| Compound | Space group | Case | Functional | Remark | Result | measured |
|---|---|---|---|---|---|---|
| CsNaOsO4 | I-4 | - | GLLB-SC | - | calculated smallest direct gap 2.236 eV | - |
| 1T-platinum disulfide | P-3m1, no. 164 | +1.12% shear strain between [1-100] and [0001] | HSE06+D3 | - | calculated smallest direct gap 1.672 eV; energy relative to the unstrained cell 0.155 meV/atom; shear stress 0.242 GPa | - |
| Ca2SiO4 | I4/mmm | at 16 GPa | PBEsol | - | calculated smallest direct gap 5.056 eV | - |
| ordered In₀.₃₇₅Ga₀.₆₂₅As | R3m, no. 160 | at 4 GPa | mBEEF | - | calculated smallest direct gap 0.399 eV | - |
| In3AlP3As | Pm | - | EV93 | - | calculated smallest direct gap 1.302 eV | - |
| beta-quartz silica | - | - | HSE06 | - | calculated smallest direct gap 7.699 eV | SiO2 (P42/mnm): optical gap 8.75 eV (single crystal, 290 K, optical absorption threshold) |
| Bi₂Sb₂STe₅ | R3m, no. 160 | +1% uniaxial strain along [11-20] | HSE06+D3 | - | calculated smallest direct gap 0.739 eV; energy relative to the unstrained cell 0.290 meV/atom; uniaxial stress, positive in tension 0.572 GPa | - |
| Cu2ZnGeTe4 | I-4 | +1.5% uniaxial strain along [001], other dimensions held | HSE06 | - | calculated smallest direct gap 0.677 eV | - |
| YIn₅AlN₇ | R3m, no. 160 | +1% biaxial strain in the (0001) plane | evGW0@r2SCAN | - | calculated smallest direct gap 1.254 eV | - |
| CaGa4O7 | C2/c | +0.5% uniaxial strain along [010] | DD-r2SCANH | - | calculated smallest direct gap 5.905 eV | - |
| Sn₅SSe₃Te | R3m, no. 160 | - | HSE06 | - | calculated smallest direct gap 0.342 eV | - |
| Cs₂SrSnGeSe₄ | Cm, no. 8 | - | evGW0@r2SCAN | - | calculated smallest direct gap 1.976 eV | - |
| Ga₈N₂AsP₃Sb₂ | C2, no. 5 | - | evGW0@PBEsol | - | calculated smallest direct gap 1.462 eV; median energy of the optical transitions 4.667 eV | - |
| MgCd₂Te₃ | Cc, no. 9 | +0.5% uniaxial strain along [010] | MN12-SX | - | calculated smallest direct gap 2.066 eV | - |
| ordered Cs₁.₅Na₁.₅As | P3m1, no. 156 | - | HSE06 | - | calculated smallest direct gap 0.238 eV | - |
| half-Heusler ZrPdPb | - | - | PBEsol | - | calculated smallest direct gap 0.997 eV | - |
| RuO₄ (ruthenium tetroxide) | C2/c, no. 15 | -3% biaxial strain in the (100) plane | evGW0@r2SCAN | - | calculated smallest direct gap 5.074 eV | - |
| Sr₂HgAsSb | Cmc2₁, no. 36 | - | HSE06 | - | calculated smallest direct gap 0.464 eV | - |
| LiSnNO | Pmmn | on the lattice of LiTiNO | HSE06 | - | calculated smallest direct gap 3.636 eV | - |
| C10H6Cl2N4 | P-1 | - | DD-PBE0 | - | calculated smallest direct gap 3.819 eV | - |
| C₇H₃F₂N | P2₁/m, no. 11 | at 6 GPa | optB88-vdW | - | calculated smallest direct gap 3.051 eV | - |
| CFN | I4mm, no. 107 | at 2 GPa | HSE06+D3 | - | calculated smallest direct gap 8.025 eV; median energy of the optical transitions 11.26 eV | - |
| Ti₃S₃SeTe₂ | Cm, no. 8 | - | HSE06+D3(BJ) | - | calculated smallest direct gap 0.799 eV | - |
| Mg₄ZnCdO₆ | C2, no. 5 | +1% uniaxial strain along [010] | mTASK | - | calculated smallest direct gap 4.037 eV | - |
| LaNbO₄ (lanthanum niobate) | I4₁/amd, no. 141 | - | DD-r2SCANH | - | calculated smallest direct gap 7.013 eV | LaNbO4 (monoclinic fergusonite, C2/c): band gap 4.35 eV (powder, UV-vis diffuse reflectance) |
| FeGa₂ | Fddd, no. 70 | on the lattice of FeAl2 | r2SCAN | - | calculated smallest direct gap 0.758 eV | - |
| CaSeO₃ (calcium selenite) | P2₁/c, no. 14 | - | HSE06 | - | calculated smallest direct gap 6.051 eV | - |
| C₃H₅Cl₅NNb | Pna2₁, no. 33 | - | HSE06+D3(BJ) | - | calculated smallest direct gap 3.676 eV | - |
| Fe4TiSi3 | P4/mmm | -1% biaxial strain in the (001) plane | r2SCAN | doubtful: the gap is so narrow that the bands may be crossed or inverted | calculated smallest direct gap 0.206 eV | - |
| SrPbBi₄O₈ | Cm, no. 8 | - | HSE06+D3 | - | calculated smallest direct gap 3.425 eV | - |
| InGa6P3As4 | R3m | +3% biaxial strain in the (0001) plane | r2SCAN+rVV10 | - | calculated smallest direct gap 0.677 eV | - |
| Ba₂SrIn₂As₄ | C2/m, no. 12 | +0.8% biaxial strain in the (001) plane | TASK | - | calculated smallest direct gap 0.862 eV | - |